Compound	Space group	Case	Method	Remark	Vacuum work function [eV]	experiment
PtNi3	C2/c	(001) surface, 7.3 Å film	RPBE	-	4.91	-
SnGe	C2/m	(100) surface, d<sub>slab</sub> = 10.7 Å	r2SCAN+rVV10	-	4.44	-
AgNiIn	I4mm	(100) surface, d<sub>slab</sub> = 4.7 Å	RPBE	-	4.09	-
Ti2Ni2GeSi	P21/m	(010) surface, 7.3 Å film	r2SCAN+rVV10	-	4.56	-
rock-salt TiN	Fm-3m	(001) surface, d<sub>slab</sub> = 8.5 Å	DFT (PBE)	-	2.81	TiN (Fm-3m): work function 4.7 eV
MgAgAs-type LuAuSn	-	(110) surface, d<sub>slab</sub> = 11.6 Å	r2SCAN+D3(BJ)	-	4.15	-
TiSe<sub>2</sub>	-	vanadium substituting for Ti in a sheet, 1/12 substitution	DFT (PBE)	-	5.40	-
NbSSe	-	neutral Se-on-Nb antisite defect in a sheet, 36 atoms/cell	DFT (PBEsol)	doubtful	5.78	-
ZrWC2	-	(11-20) film, about 9 Å thick (on the ordered crystal's own axes), with Nb for the outermost W	r2SCAN meta-GGA	-	3.53	-
D1a WNi<sub>4</sub>	-	(110) surface, d<sub>slab</sub> = 4.0 Å	DFT (PBE)	-	4.42	-
AgS	C2/c	(010) surface, d<sub>slab</sub> = 4.2 Å	PW91	-	5.40	-
HfNiSi<sub>2</sub>	Pmn2<sub>1</sub>	(100) surface, d<sub>slab</sub> = 5.7 Å	DFT (PBE)	-	4.35	-
PdTa2S3Se3	-	Bi substituting for Se (site 1 of 3) in a sheet, 1 in 9	r2SCAN meta-GGA	doubtful	5.40	-
Si<sub>3</sub>C	P3m1	(11-20) surface, d<sub>slab</sub> = 5.1 Å	r2SCAN+D4	-	5.33	-
CoPdGe2	Pmn21	(100) surface, 6.8 Å film	r2SCAN meta-GGA	-	4.55	-
LaNiSi	I4<sub>1</sub>md	(100) surface, d<sub>slab</sub> = 10.5 Å	DFT (PBE)	-	3.39	-
Al<sub>2</sub>Cu	Immm	(001) surface, d<sub>slab</sub> = 12.4 Å	r2SCAN+D3(BJ)	-	4.08	-
VNbO<sub>4</sub>	P2<sub>1</sub>/c	(010) surface, d<sub>slab</sub> = 7.1 Å	r2SCAN+D3(BJ)	-	5.52	-
CoNiGeSi	Pmc2<sub>1</sub>	(010) surface, d<sub>slab</sub> = 5.8 Å	DFT (PBEsol)	-	4.38	-
MnRuP2	Pmn21	(100) surface, 8.9 Å film	DFT (PBEsol)	doubtful	4.81	-
Fe2CoNi	Cmcm	(001) surface, 6.2 Å film	DFT (PBEsol)	-	4.86	-
In<sub>2</sub>PSb	R-3m	(11-20) surface, d<sub>slab</sub> = 6.0 Å	r2SCAN meta-GGA	-	4.22	-
Co<sub>2</sub>Cu	P2/m	(001) surface, d<sub>slab</sub> = 12.3 Å	DFT (PBE)	-	4.88	-
PdCoO<sub>2</sub> delafossite	-	(11-20) surface, d<sub>slab</sub> = 7.2 Å	DFT-LDA	-	5.06	PdCoO2 (R-3m): work function 7.8 eV (single crystal, (0001) face, scanning tunnelling microscopy)